DFT results

C54 titanium disilicide, at 4 GPa | DFT (PBEsol) | density of states within about 0.2 eV of the Fermi energy 0.360 states/eV per atom | Hill shear modulus 127.4 GPa | Young's modulus (Voigt–Reuss–Hill average) 305.9 GPa | Poisson's ratio (Voigt–Reuss–Hill average) 0.200 | longitudinal sound speed in the polycrystalline material 8.912 km/s | transverse acoustic velocity vT in polycrystalline form 5.456 km/s [experiment: TiSi2 (Fddd): longitudinal speed of sound = 8.63 km/s (at room temperature, from the elastic constants, on a single crystal); TiSi2 (Fddd) at ambient pressure: shear modulus = 115 GPa, Poisson's ratio = 0.24, transverse speed of sound = 5.345 km/s (single crystal, Hill average of Nakamura's measured single-crystal elastic constants); TiSi2 (orthorhombic, Fddd) at ambient pressure: Young's modulus = 255.6 GPa]
L12 scandium trialuminide | revTPSS | density of states within about 0.2 eV of the Fermi energy 0.315 states/eV per atom | average electron speed at the Fermi level 7.580 10⁵ m/s
In1 N1 Zr2 in P6₃/mmc | r2SCAN meta-GGA | density of states within about 0.2 eV of the Fermi energy 0.403 states/eV per atom
N1 Nb1 Zr1 in P3m1, on the lattice of ZrWN | DFT (PBEsol) | density of states within about 0.2 eV of the Fermi energy 0.405 states/eV per atom | average electron speed at the Fermi level 3.467 10⁵ m/s | direction-averaged ωp 3.089 eV | intraband plasma energy for polarisation parallel to the basal plane 2.930 eV | ħω_p,c 3.384 eV | product of resistivity and electron mean free path, averaged over directions 22.27 10⁻¹⁶ Ω m²
rhombohedral antimony in R3̄m, at 1 GPa | r2SCAN meta-GGA (remark: doubtful) | density of states within about 0.2 eV of the Fermi energy 0.078 states/eV per atom
hexagonal vanadium disilicide | DFT (PBE) | density of states within about 0.2 eV of the Fermi energy 0.575 states/eV per atom
B2 TiRu in Pm-3m | DFT (PBE) | density of states within about 0.2 eV of the Fermi energy 0.270 states/eV per atom | average electron speed at the Fermi level 6.315 10⁵ m/s
C2 Si1 W1 in P3m1, on the lattice of WAlC2 | WC | density of states within about 0.2 eV of the Fermi energy 0.327 states/eV per atom | average electron speed at the Fermi level 3.803 10⁵ m/s
Ca1 Ni2 P2 in I4/mmm | DFT (PBEsol) | density of states within about 0.2 eV of the Fermi energy 0.425 states/eV per atom | Hill shear modulus 81.56 GPa | Young's modulus (Voigt–Reuss–Hill average) 202.8 GPa | stiffness matrix element C11 249.4 GPa | stiffness matrix element C12 53.04 GPa | stiffness matrix element C13 85.38 GPa
vanadium in Im3̄m, +1.5% biaxial strain in the (110) plane | r2SCAN meta-GGA | density of states within about 0.2 eV of the Fermi energy 1.673 states/eV per atom | average electron speed at the Fermi level 4.066 10⁵ m/s | direction-averaged ωp 8.130 eV | product of resistivity and electron mean free path, averaged over directions 3.565 10⁻¹⁶ Ω m² | total energy per atom referenced to zero strain 2.347 meV atom⁻¹ | direction-averaged in-plane stress σip (positive for tension) 1.681 GPa [experiment: unstrained V (Im-3m): plasma energy = 5.29 eV (from infrared Drude fit, optical)]
C2 Mo1 V1 in P3̄m1 | DFT (PBEsol) | density of states within about 0.2 eV of the Fermi energy 0.721 states/eV per atom | average electron speed at the Fermi level 3.144 10⁵ m/s | Hill shear modulus 201.4 GPa | Young's modulus (Voigt–Reuss–Hill average) 502.4 GPa | stiffness matrix element C11 521.2 GPa | stiffness matrix element C12 156.7 GPa
B2 LuAu | RPBE | density of states within about 0.2 eV of the Fermi energy 0.505 states/eV per atom | average electron speed at the Fermi level 7.017 10⁵ m/s | direction-averaged ωp 5.729 eV | product of resistivity and electron mean free path, averaged over directions 11.79 10⁻¹⁶ Ω m²
Ta3TiC4 in Pm-3m | r2SCAN meta-GGA (remark: doubtful) | density of states within about 0.2 eV of the Fermi energy 0.277 states/eV per atom
NaCl-type indium monotelluride, at 6 GPa | DFT-LDA | density of states within about 0.2 eV of the Fermi energy 0.390 states/eV per atom | average electron speed at the Fermi level 11.67 10⁵ m/s
rock-salt zirconium nitride, -2.25% biaxial strain in the (001) plane | r2SCAN meta-GGA | density of states within about 0.2 eV of the Fermi energy 0.311 states/eV per atom | average electron speed at the Fermi level 10.58 10⁵ m/s | direction-averaged ωp 9.188 eV | intraband plasma energy for polarisation parallel to the basal plane 9.307 eV | ħω_p,c 8.944 eV | product of resistivity and electron mean free path, averaged over directions 6.492 10⁻¹⁶ Ω m² [experiment: ZrN (Fm-3m): plasma energy = 7.35 eV (film, 295 K, Drude-Lorentz fit to published optical spectra), plasma energy = 8.08 eV (film, Drude-Lorentz fit to a published dielectric function), plasma energy = 8.07 eV (film, 295 K, Drude-Lorentz fit to published optical spectra)]
ordered Hf₀.₅Zr₀.₂₅Ti₀.₂₅N in P4mm | WC | density of states within about 0.2 eV of the Fermi energy 0.359 states/eV per atom
Al1 Mg1 in Fd3̄m | DFT-LDA | density of states within about 0.2 eV of the Fermi energy 0.411 states/eV per atom | average electron speed at the Fermi level 10.23 10⁵ m/s
Al1 Co1 Ir1 Ti1 in P4mm | DFT (PBE) | density of states within about 0.2 eV of the Fermi energy 0.579 states/eV per atom | average electron speed at the Fermi level 2.692 10⁵ m/s | largest local magnetic moment (spin contribution) 0.934 Bohr magnetons
beta-brass (ZnCu) in Pm3̄m | DFT (PBE) | density of states within about 0.2 eV of the Fermi energy 0.252 states/eV per atom | average electron speed at the Fermi level 12.85 10⁵ m/s | Hill shear modulus 33.29 GPa | Young's modulus (Voigt–Reuss–Hill average) 91.04 GPa | stiffness matrix element C11 122.6 GPa | stiffness matrix element C12 110.0 GPa [experiment: shear modulus = 36.9 GPa (298 K, Hill average of single-crystal elastic constants, ultrasonic), C11 = 129.1 GPa (experiment), C12 = 109.6 GPa (0 K, ultrasonic pulse-echo down to 4.2 K); ZnCu (bcc): Young's modulus = 98.067 GPa (polycrystal)]
α-tin, -2.4% uniaxial strain along [110], other dimensions held | r2SCAN meta-GGA | density of states within about 0.2 eV of the Fermi energy 0.028 states/eV per atom | total energy per atom referenced to zero strain 5.356 meV atom⁻¹ | stress along the uniaxial loading direction (positive for tension) -2.036 GPa
WNb3 in P4/mmm | PW91 | density of states within about 0.2 eV of the Fermi energy 1.090 states/eV per atom | average electron speed at the Fermi level 5.402 10⁵ m/s | Hill shear modulus 38.81 GPa | Young's modulus (Voigt–Reuss–Hill average) 109.4 GPa | stiffness matrix element C11 292.4 GPa | stiffness matrix element C12 163.9 GPa
C1 Hf1 N2 Zr2 in I4/mmm, on the lattice of Ti2HfCN2 | r2SCAN meta-GGA | density of states within about 0.2 eV of the Fermi energy 0.222 states/eV per atom | direction-averaged ωp 7.555 eV | intraband plasma energy for polarisation parallel to the basal plane 7.841 eV | ħω_p,c 6.947 eV | product of resistivity and electron mean free path, averaged over directions 9.012 10⁻¹⁶ Ω m² | basal-plane resistivity scaling figure of merit (ρ0λ) 8.479 10⁻¹⁶ Ω m²
N2 Ta1 W1 in P3m1 | r2SCAN meta-GGA | density of states within about 0.2 eV of the Fermi energy 0.743 states/eV per atom | average electron speed at the Fermi level 2.638 10⁵ m/s
YGa2 in P6/mmm | r2SCAN meta-GGA | density of states within about 0.2 eV of the Fermi energy 0.361 states/eV per atom | average electron speed at the Fermi level 6.849 10⁵ m/s | direction-averaged ωp 4.881 eV | intraband plasma energy for polarisation parallel to the basal plane 5.158 eV | ħω_p,c 4.275 eV | product of resistivity and electron mean free path, averaged over directions 15.30 10⁻¹⁶ Ω m²
inverse perovskite La₃InN | AM05 | density of states within about 0.2 eV of the Fermi energy 0.493 states/eV per atom
Ge1 Si1 W1 in Fdd2 | r2SCAN meta-GGA | density of states within about 0.2 eV of the Fermi energy 0.346 states/eV per atom | direction-averaged ωp 3.353 eV | product of resistivity and electron mean free path, averaged over directions 20.50 10⁻¹⁶ Ω m²
B2 CaHg | DFT (PBEsol) | density of states within about 0.2 eV of the Fermi energy 0.588 states/eV per atom | average electron speed at the Fermi level 7.589 10⁵ m/s | Hill shear modulus 23.79 GPa | Young's modulus (Voigt–Reuss–Hill average) 60.19 GPa | stiffness matrix element C11 63.83 GPa | stiffness matrix element C12 32.10 GPa
dicobalt phosphide in Fm3̄m, on the lattice of Ir2P | DFT (PBE) (remark: doubtful) | density of states within about 0.2 eV of the Fermi energy 0.841 states/eV per atom
C1 Hf1 N1 Nb1 in P3m1 | r2SCAN meta-GGA | density of states within about 0.2 eV of the Fermi energy 0.149 states/eV per atom | direction-averaged ωp 3.121 eV | intraband plasma energy for polarisation parallel to the basal plane 2.648 eV | ħω_p,c 3.898 eV | product of resistivity and electron mean free path, averaged over directions 30.23 10⁻¹⁶ Ω m² | basal-plane resistivity scaling figure of merit (ρ0λ) 42.56 10⁻¹⁶ Ω m²
B2 ScCu | DFT-LDA | density of states within about 0.2 eV of the Fermi energy 0.675 states/eV per atom | average electron speed at the Fermi level 4.778 10⁵ m/s | direction-averaged ωp 5.258 eV | product of resistivity and electron mean free path, averaged over directions 9.402 10⁻¹⁶ Ω m²
hexagonal close-packed titanium | DFT (PBEsol) | density of states within about 0.2 eV of the Fermi energy 1.053 states/eV per atom | average electron speed at the Fermi level 2.551 10⁵ m/s | Hill shear modulus 45.07 GPa | Young's modulus (Voigt–Reuss–Hill average) 120.2 GPa | stiffness matrix element C11 180.8 GPa | stiffness matrix element C12 92.80 GPa [experiment: shear modulus = 44 GPa (alpha, hcp, commercially pure), Young's modulus = 106 GPa (tensile), C11 = 162.4 GPa (α, hexagonal close-packed, single crystal, 298 K, adiabatic), C12 = 90 GPa (single crystal)]
Ru1 Si1 V1 in F4̄3m | r2SCAN meta-GGA | density of states within about 0.2 eV of the Fermi energy 1.498 states/eV per atom | average electron speed at the Fermi level 2.391 10⁵ m/s